DFT results

Q: What does DFT (PBE) give for trigonal PbSiBi₂ in P3m1 (remark: doubtful: it includes the strain energy of another functional's geometry)?
A: The enthalpy of formation is 0.3 eV/atom.

Task: estimate the DFT (r2SCAN) result for orthorhombic lead vanadium tin oxide (PbV₂SnO₇) in Ima2.
Answer: maximum site-projected spin moment 1.780 μ_B

Q: What does WC give for β-Sn3N4 in P63/m (remark: without LO-TO splitting)?
A: The ω_max(Γ) is 759 cm⁻¹.

Q: What does DFT (LDA) give for rhombohedral calcium ruthenium zirconium oxide (CaRu₂ZrO₆) in R32?
A: The electronic DOS in a window of about ±0.2 eV centered on the Fermi energy is 0.746 states/eV per atom and the maximum site-projected spin moment is 0.000 μ_B.

Task: estimate the rSCAN result for perovskite KZnF3 in Pm-3m (-1% uniaxial strain along [001]) (remark: doubtful).
Answer: harmonic mean of the directional hole effective masses 1.124 m_0

Q: What does DFT (PBEsol) give for trigonal hafnium tantalum carbide (HfTa₅C₆) in P-3m1?
A: The mass density is 14.34 g/cc, the average nearest-neighbor distance is 2.228 angstrom, the unit-cell edge length a is 3.160 angstrom, the cell parameter along the c axis is 15.47 angstrom and the average distance from the Hf site to its 6 nearest neighbors is 2.277 angstrom.

Task: estimate the rVV10 result for rhombohedral TaSiC₂ in R3m.
Answer: calculated energy gap 0.0 eV

Q: What does DFT (PBE) give for LaCrGe3 in P63/mmc (+3% biaxial strain in the (11-20) plane)?
A: The net magnetization is 0.3 Bohr magnetons per atom.
Experimentally, unstrained LaCrGe3 (hexagonal, P63/mmc) has a saturation moment per atom of 0.25 μB.

Q: What does SevenNet-0 (machine-learned potential) give for tetragonal calcium sodium oxide (CaNaO₂) in P4/mmm?
A: The single-crystal elastic constant C44 is 24.78 GPa, the ν (Hill average) is 0.297, the longitudinal sound velocity vl (polycrystalline) is 6.425 km s⁻¹, the isotropic aggregate VS is 3.452 km s⁻¹ and the Debye temperature from elastic constants is 476.5 K.

Task: estimate the DFT (PBEsol) result for tetragonal WTeMo₂O₁₂ in P4 ((100) plane strained biaxially by -1.5%) (remark: doubtful).
Answer: effective mass of electrons 0.22 m_0

Task: estimate the DFT (r2SCAN) result for trigonal magnesium beryllium phosphide (MgBe₂P₂) in P-3m1 (ε = -2.4% along [11-20], all other strain components zero).
Answer: calculated energy gap 0.8 eV

Q: What does LAK give for an isolated sheet of WSSe (+3.2% equibiaxial in-plane strain) (remark: doubtful)?
A: The electron affinity χ is 4.0 eV.

Task: estimate the WC result for rhombohedral sodium tantalum niobium sulfide (Na₂TaNbS₆) in R3 (remark: doubtful: it includes the strain energy of another functional's geometry).
Answer: enthalpy of formation -1.0 eV/atom

Task: estimate the PET-OMat-S (machine-learned potential) result for tetragonal Fe-Co-Pt-Ni compound FeCo₃PtNi₃ in P4mm (remark: without LO-TO splitting).
Answer: ω_max(Γ) 255 cm⁻¹

Task: estimate the DFT (PBE) result for monoclinic Pt₈Ge₃Si₅ in Pm ((001) plane strained biaxially by -1%).
Answer: volume per atom 16 Å³ per atom

Q: What does DFT (PBEsol) give for an isolated sheet of TaMoSeTe₃ (+2% in-plane uniaxial strain perpendicular to the shortest lattice vector, other dimensions fixed) (remark: doubtful)?
A: The work function Φ is 4.9 eV.